Computed values

(11-20) TaMo6 surface (R-3, #148), film thickness 5.9 Å by DFT-r2SCAN => surface energy γ 3.35 J m-2
Pt5Al (P4/mmm), (110) surface, 5.9 Å film by DFT-HSE06 => near-Fermi-level density of states (DOS, window half-width ≈ 0.2 eV) 0.562 states/eV per atom
β-Cr2N (P-31m), (10-10) surface, 16.3 Å film by optPBE-vdW => calculated band-gap energy 0.00 eV; vs lab value: bulk Cr2N (P-31m): band gap = 0 eV (metallic, no gap)
CoGa2 (Fddd, #70) by AM05 => calculated band-gap energy 0.00 eV
(100) RbLi2F3 surface (I4/mmm, #139), film thickness 7.7 Å by optPBE-vdW (remark: doubtful: it includes the strain energy of another functional's geometry) => surface energy γ 0.52 J m-2
CsNaHgF6 (P312), neutral O interstitial, 27-atom cell by DFT-HSE06 (remark: doubtful: the run may have ended in a false, metastable or unconverged electronic or spin state) => near-Fermi-level density of states (DOS, window half-width ≈ 0.4 eV) 0.301 states/eV per atom
TiCrCo10 (P1, #1) by DFT-PBEsol (remark: doubtful) => formation energy from the elements -0.02 eV atom⁻¹
EuRh2Ge2 (I4/mmm), (100) surface, 6.2 Å film by DFT-HSE06 => near-Fermi-level density of states (DOS, window half-width ≈ 0.2 eV) 0.494 states/eV per atom, spin polarization around the Fermi energy 10.38 %, largest local spin magnetic moment μ_spin 6.985 Bohr magnetons
Zn2WO4 (C2/c) by DFT-PBEsol => average volume per atom 13.3 Å³ per atom
(10-10) YNi2Ge surface (P6_3/mmc, #194), film thickness 7.0 Å by DFT-r2SCAN => mean nearest-neighbour distance 2.452 angstrom, slab thickness between the outermost nuclei 5.360 angstrom, shortest interatomic distance d_min 2.360 angstrom
BaWO4 (barium tungsten oxide) (C2/c, #15), Sb_W, substituted fraction x = 1/4 by DFT-r2SCAN => total spin moment ms of the cell 1 Bohr magnetons, largest local spin magnetic moment μ_spin 0.177 Bohr magnetons
Mn5Ni (P-62m) by MEAM (force field) (remark: without LO-TO splitting) => maximum zone-center phonon frequency (no LO-TO splitting) 238 cm-1
(11-20) CuFeSb surface (R3m, #160), film thickness 4.1 Å by DFT-PBEsol => net spin moment 0.91 μB/atom
(010) CaZnAs surface (C2/m, #12), film thickness 4.2 Å by HSE12s => conduction band minimum below the vacuum level 2.57 eV
Ba2TiRuO6 (P4/mmm), P substituting for O (next to 2 Ru), 1 in 18 by DFT-HSE06 (remark: doubtful: it includes the strain energy of another functional's geometry) => substitution energy 3.66 eV
GaAl2BAs4 (R3m, #160), Ge_Ga, substituted fraction x = 1/4 by optB88-vdW (remark: doubtful: it includes the strain energy of another functional's geometry) => substitution energy 1.37 eV
FeAsSe (P21/c) by DFT-r2SCAN => formation energy from the elements -0.21 eV atom⁻¹
Zr4AgZn (P4/mmm), (110) surface, 4.6 Å film by DFT-PBEsol => surface energy γ 1.74 J m-2
Sn2GeN4 (Imma, #74) by DFT-PBEsol => longitudinal wave velocity of the polycrystalline aggregate 6.812 km s⁻¹, polycrystalline shear wave velocity 3.874 km s⁻¹, Debye temperature from elastic wave velocities 557.9 K
(10-10) Y6MnAs2 surface (P-62m, #189), film thickness 20.2 Å by DFT-HSE06 (remark: doubtful) => electron work function 2.98 eV
Ti5NbCo6 (Immm, #71) by DFT-r2SCAN => a 4.046 angstrom, cell length b 6.533 angstrom, c-axis length 11.73 angstrom, ρ_calc 7.346 g cm⁻³, mean nearest-neighbour distance 2.496 angstrom, shortest interatomic distance d_min 2.445 angstrom
AgAlO2 (silver aluminium oxide) (Pna2_1, #33), Ni_Al, substituted fraction x = 1/8 by DD-r2SCANH => calculated widest DOS gap near the Fermi level EF 3.422 eV, calculated E_gap (HOMO-LUMO) 3.422 eV, total spin moment ms of the cell 3 Bohr magnetons, largest local spin magnetic moment μ_spin 2.174 Bohr magnetons; vs lab value: undoped AgAlO2 (Pna21): band gap = 2.83 eV
(101) Mg2Pt surface (I4/mcm, #140), film thickness 10.5 Å by r2SCAN+SOC (remark: doubtful) => near-Fermi-level density of states (DOS, window half-width ≈ 0.2 eV) 0.384 states/eV per atom
Ru4Co (R-3m), (10-11) surface, 9.1 Å film by DFT-r2SCAN => near-Fermi-level density of states (DOS, window half-width ≈ 0.2 eV) 1.131 states/eV per atom, spin polarization around the Fermi energy -0.55 %, largest local spin magnetic moment μ_spin 1.999 Bohr magnetons
CN (Pnnm, #58), As_C, substituted fraction x = 1/16 by DFT-HSE06 => calculated E_gap (HOMO-LUMO) 1.698 eV, total spin moment ms of the cell 1 Bohr magnetons, largest local spin magnetic moment μ_spin 0.172 Bohr magnetons
RhSn2 (I4/mcm, #140), Bi_Sn, substituted fraction x = 1/16 by DFT-r2SCAN => substitution energy 0.63 eV
Y8As4P3S (R-3m) by r2SCAN+SOC => near-Fermi-level density of states (DOS, window half-width ≈ 0.4 eV) 0.162 states/eV per atom
Mg2SnZnO4 (Pmm2, #25), Cu_Zn, substituted fraction x = 1/4 by HSE06+D3(BJ) (remark: doubtful) => calculated widest DOS gap near the Fermi level EF 0.679 eV
PbFCl-type bismuth(III) oxybromide, free-standing 2D crystal, 3 monolayers by r2SCAN+rVV10 => valence band maximum below the vacuum level 7.46 eV; vs lab value: BiOBr (P4/nmm): ionisation energy = 5.94 eV (as-prepared powder, UPS)
FrLiHgS2 (I-4m2, #119) by DFT-PBEsol => elastic stiffness c13 17.51 GPa, elastic stiffness c33 41.77 GPa, elastic stiffness c44 15.00 GPa, VRH Poisson's ratio 0.253
orthorhombic TiNiSi, neutral Si_Ni, pure-element reservoirs, 24-atom supercell by DFT-HSE06 (remark: doubtful: it includes the strain energy of another functional's geometry) => E_form 1.37 eV
BaCrS3 (P63/mmc), (10-10) surface, 22.8 Å film by DFT-PBEsol => near-Fermi-level density of states (DOS, window half-width ≈ 0.2 eV) 0.664 states/eV per atom, spin polarization around the Fermi energy 67.78 %, largest local spin magnetic moment μ_spin 1.737 Bohr magnetons